rev-vdW-DF2 predicts that tetragonal HfNbRu4Ti2 (space group P4/mmm, #123) has a DOS within ~0.2 eV of EF of 0.578 states/eV per atom.
r2SCAN+rVV10 predicts that Sc2AlN (space group P63/mmc) has a DOS within ~0.2 eV of EF of 0.517 states/eV per atom.
r2SCAN+D3(BJ)-ATM predicts that tetragonal CaCd2GeSi (space group I4mm, #107) (on the lattice of CaAg2GeSi) has a DOS within ~0.2 eV of EF of 0.359 states/eV per atom.
r²SCAN gives K2LiScI5Br (space group Cm) an average volume per atom of 36.8 Å3/atom.
vdW-DF-cx gives hexagonal molybdenum ditelluride (+2.4% shear strain between [11-20] and [0001]) (remark: without LO-TO splitting) a highest-frequency Γ mode without LO–TO splitting of 293 cm-1. When unstrained MoTe2 (P63/mmc) is measured, the highest zone-centre phonon is 290 cm⁻¹ (micro-Raman).
N12 gives Cd3ZnHgSe3Te2 (space group Cm) an E_form of -0.41 eV per atom.
PBEsol gives orthorhombic Ca2F6Hg (space group Immm, #71) a low-frequency dielectric constant of 9.2.
PBE0 gives triclinic AgGa2LiSe3Te (space group P1, #1) a theoretical bandgap of 2.80 eV.
r²SCAN gives tetragonal Co2IrZn (space group P4/mmm, #123) a DOS within ~0.2 eV of EF of 0.735 states/eV per atom, an average Fermi velocity of 3.804 10⁵ m/s, a DOS spin polarization near EF of -74.00 % and a maximum spin magnetic moment on a single atom of 2.120 μ_B.
HSE06 predicts that rhombohedral RbIO3 (rubidium iodate) (space group R3m, #160) (remark: doubtful: two programs disagree under PBEsol) has a theoretical bandgap of 4.26 eV. In experiments on it, the band gap is 4.0 eV (powder).
r²SCAN predicts that triclinic Br4I2InNaSr2 (space group P1, #1) (at 0.5 GPa) (remark: without LO-TO splitting) has a highest-frequency Γ mode without LO–TO splitting of 152 cm-1.
r²SCAN predicts that tetragonal AgCuHgS4Sn (space group I-4, #82) has an E_form of -0.37 eV per atom.
r2SCAN+D3(BJ) gives trigonal ordered W0.5Mo0.5S1.75Se0.25 (space group P3m1, #156) (+1.5% biaxial strain in the (0001) plane) (remark: without LO-TO splitting) a highest-frequency Γ mode without LO–TO splitting of 464 cm-1.
MACE-MPA-0 (machine-learned potential) gives hexagonal ordered W0.4Mo0.6C (space group P-6m2, #187) an average volume per atom of 10.3 Å3/atom.
DD-r2SCANH predicts that monoclinic ordered Sc0.375In0.375Ga0.25N (space group P2/m, #10) (-2.4% biaxial strain in the (010) plane) has a theoretical lowest direct bandgap of 2.860 eV.
MVS gives hexagonal Ba2Bi2CuLi (space group P-6m2, #187) a CBM effective mass of 0.33 mₑ.
PBEsol predicts that tetragonal CaSnTe2 (space group P4/mmm, #123) has an E_form of -0.97 eV per atom.
LDA gives SnSi4C5 (space group P3m1) a harmonic average of the effective mass of holes over crystal directions of 0.608 mₑ.
N12-SX predicts that AlSb (space group F-43m) (+2.4% biaxial strain in the (110) plane, other dimensions held) has a theoretical lowest direct bandgap of 1.885 eV. Experiment gives unstrained AlSb (zincblende, F-43m) a smallest direct gap of 2.3 eV (0 K, at zone centre).
GW (G₀W₀@r2SCAN) gives tetragonal BeCd3S4 (space group I-42m, #121) a theoretical lowest direct bandgap of 2.909 eV.
TM gives rhombohedral PtSe (space group R3m, #160) (remark: doubtful) a DOS within ~0.2 eV of EF of 0.449 states/eV per atom.
B3PW91 gives monoclinic ordered Cs0.5K0.5AgO2 (space group C2, #5) (-1% biaxial strain in the (001) plane) a theoretical lowest direct bandgap of 3.380 eV.
r2SCAN+rVV10 gives orthorhombic O8Pb3Si (space group Immm, #71) an E_form of -1.38 eV per atom.
SevenNet-l3i5 (machine-learned potential) gives BaY2S3 (space group P-3m1) a bulk modulus B of 70 GPa.
HSE06 predicts that orthorhombic AlAs2B2P (space group Imm2, #44) has a theoretical bandgap of 1.40 eV.
SevenNet-l3i5+D3(BJ) (machine-learned potential) predicts that rhombohedral HfO6SiZn2 (space group R3, #146) has a G_VRH of 97.67 GPa, a Young's modulus (Voigt–Reuss–Hill average) of 254.9 GPa, a second-order elastic constant C11 of 390.2 GPa, a second-order elastic constant C12 of 175.3 GPa, a second-order elastic constant C13 of 145.5 GPa and a second-order elastic constant C33 of 281.7 GPa.
PET-OMAD-S (machine-learned potential) gives SnGe3O8 (space group Cmmm) a bulk modulus B of 211 GPa.
HSE06+D3 predicts that monoclinic SnH4 (stannane) (space group C2/c, #15) (at 2 GPa) has a theoretical lowest direct bandgap of 5.783 eV.
MACE-MPA-0 (machine-learned potential) predicts that trigonal ordered CsSnP0.5Sb0.5 (space group P3m1, #156) has a second-order elastic constant C44 of 8.40 GPa, a Voigt-Reuss-Hill Poisson ratio ν_VRH of 0.292, an isotropic aggregate VP of 2.607 km/s, a S-wave velocity of the polycrystalline material of 1.413 km/s and a Debye temperature ΘD from the average sound velocity of 140.0 K.
r²SCAN predicts that cubic AlCaHfIr (space group F-43m, #216) has an average volume per atom of 17.8 Å3/atom.
SG4 gives alpha-VIr (space group Cmmm) (-1.2% uniaxial strain along [010]) (remark: without LO-TO splitting) a highest-frequency Γ mode without LO–TO splitting of 335 cm-1.
BLYP predicts that tetragonal Ni2PdZn (space group P4/mmm, #123) (remark: doubtful) has an average Fermi velocity of 2.728 10⁵ m/s.